First-principles data

- beta-PtO2: HSE06+D3 calculated lowest direct bandgap 2.10 eV, calculated density 12.13 g/cm³, formation energy ΔE_cp relative to the most competing phases -175 meV/atom; vs measured: PtO2 (P-3m1): density 10.2 g/cm³
- Cs2Rb2BeP2 (R-3m): HSE06 calculated lowest direct bandgap 2.13 eV
- CsYbBr3 (Pm-3m): HSE06 calculated lowest direct bandgap 2.96 eV
- tetragonal Ba1 F8 Te1 (I-4, #82): HSE06 calculated lowest direct bandgap 5.26 eV
- hexagonal As3 K7 (P63/mmc, #194): HSE06 calculated lowest direct bandgap 0.34 eV, calculated density 2.34 g/cm³, formation energy ΔE_cp relative to the most competing phases 15 meV/atom
- tetragonal F2 Hg1 (I41/amd, #141): PBE calculated lowest direct bandgap 3.02 eV
- cubic Ca1 F6 Sc1 Tl1 (F-43m, #216): r2SCAN0 calculated lowest direct bandgap 7.82 eV, calculated density 4.33 g/cm³, formation energy ΔE_cp relative to the most competing phases 34 meV/atom
- Cs2InH3 (P-3m1): HSEsol calculated lowest direct bandgap 1.60 eV, calculated density 3.87 g/cm³, formation energy ΔE_cp relative to the most competing phases 27 meV/atom
- CaBeH4 (Cmcm): PBE0 calculated lowest direct bandgap 5.86 eV, calculated density 1.39 g/cm³
- trigonal ordered Hg0.2Cd0.8Se (P3m1, #156): HSE06 calculated lowest direct bandgap 0.95 eV
- monoclinic Lu1 O3 Y1 (Cm, #8): HSE06 calculated lowest direct bandgap 5.75 eV
- RbK2AgO2 (Pnnm): HSE06 calculated lowest direct bandgap 3.00 eV, calculated density 3.51 g/cm³
- tetragonal Al2 Ca1 Te4 (I-4, #82): HSEsol calculated lowest direct bandgap 3.12 eV, calculated density 4.39 g/cm³, formation energy ΔE_cp relative to the most competing phases 57 meV/atom
- wurtzite BN: HSE06 calculated lowest direct bandgap 9.96 eV; vs measured: BN (hexagonal (layered), P63/mmc): smallest direct gap 6.42 eV (film, 300 K, photocurrent excitation spectroscopy)
- monoclinic Ag3 Rb1 Se2 (C2/m, #12): HSE06 calculated lowest direct bandgap 0.86 eV
- tetragonal Ba1 Cd1 Li4 Te4 (I-4m2, #119): PBEsol calculated lowest direct bandgap 1.30 eV